Calculated properties

Task: estimate the PBE result for monoclinic KClO3.
Answer: lattice constant a 4.747 Å, lattice constant b 5.737 Å, lattice constant c 7.414 Å and cell angle β 110.47 degrees
As measured, it has a = 4.657, b = 5.591, c = 7.099 Å (single crystal, single-crystal X-ray diffraction, on the paper's own axes).

Task: estimate the LDA result for HoIr in No. 221.
Answer: lattice constant a 3.330 Å
Experiment gives it a = 3.383 Å (CsCl type).

Task: estimate the RPBE result for CeRhIn5 in No. 123.
Answer: lattice constant a 4.766 Å and lattice constant c 7.659 Å
Experimentally, CeRhIn5 (P4/mmm) has a = 4.656, c = 7.542 Å (single crystal, single-crystal diffraction).

Q: What does revTPSS give for perovskite KMgF3 in Pm-3m?
A: The lattice constant a is 4.011 Å.
Measurements on it find a = 3.973 Å (perovskite).

Q: What does MS2 give for cubic perovskite BaIrO3?
A: The lattice constant a is 4.018 Å.
Measurements on it find a = 4.101 Å (diffraction).

Q: What does RPBE give for Mg2Cu in No. 70?
A: The lattice constant a is 5.341 Å, the lattice constant b is 9.158 Å and the lattice constant c is 18.545 Å.
Experiment gives Mg2Cu (Fddd) a = 9.07 Å (oF48, on the paper's own axes).

Task: estimate the r2SCANh result for Cu12Sb4S13 in No. 217.
Answer: lattice constant a 10.324 Å
Measurements on it find a = 10.327 Å (tetrahedrite, 298 K, X-ray diffraction).

Task: estimate the r2SCAN+D3 result for PtHg2 in No. 123.
Answer: lattice constant a 4.729 Å and lattice constant c 2.946 Å
Experiment gives it a = 4.675, c = 2.918 Å (PtHg2 type, tetragonal).